Simulation summary

Within r2SCAN+rVV10, CoGeNS2 (space group Pmm2) is found to have a net magnetization of 0.01 Bohr magnetons per atom.
Within r2SCAN+rVV10, PbCrO4 (space group Pnma) is found to have a volume of 14.0 Å^3/atom. In experiments on it, the volume is 14.40 Å³/atom (diffraction).